Computed values

hexagonal Na₃Ba₃BiP₂ (P6̄)
functional: DFT (PBEsol)
computed band gap: 0.49 eV

orthorhombic Al₄PAs₃ (Pmm2)
functional: DFT (PBEsol)
formation energy: -0.46 eV per atom

face-centered cubic Co
functional: DFT-LDA
volume: 10.0 Å³ per atom
measured: volume 11.17 Å³/atom (diffraction)

NbFeCoSi (F-43m), +3% uniaxial strain along [110]
functional: DFT (PBEsol)
volume: 12.3 Å³ per atom

monoclinic TiMo₂SnS₈ (C2/m), -0.8% (001) biaxial strain
functional: DFT (r2SCAN)
lattice constant a: 11.70 Å
lattice constant b: 6.592 Å
lattice constant c: 7.407 Å
density: 4.191 g/cm³
mean distance to the nearest neighbour: 2.427 Å
shortest distance from S to its first shell of neighbours: 2.402 Å

α-MnSO₄, AFM, alternating (001) planes
functional: DFT (r2SCAN)
volume: 12.0 Å³ per atom
measured: MnSO4 (Cmcm): volume 12.09 Å³/atom (diffraction)

monoclinic Sn₄SSe₂Te (Cm)
functional: DFT (PBE)
remark: doubtful
electron effective mass: 0.14 electron masses

4H-SiC (P6₃mc), [112̄0] axis strained uniaxially by -1%
functional: LAK
energy relative to the unstrained cell: 1.722 meV/atom
uniaxial stress, positive in tension: -5.220 GPa

rock-salt CrN (Fm3̄m)
functional: revPBE
remark: not the ground state
magnetic moment: 1.32 μB per atom

tetragonal Mn₃Ni₉Ga₄ (P4/mmm), +0.8% (001) biaxial strain
functional: DFT (PBE)
strain normal to the (001) plane: -1.178 %

orthorhombic V₂TlO₄ (Pnma)
functional: DFT (r2SCAN)
magnetic moment: 0.43 μB per atom

Ruddlesden-Popper Sr2TiO4 (I4/mmm)
functional: HSEsol
computed band gap: 3.45 eV
measured: band gap 3.5 eV (powder, UV-Vis against BaSO4)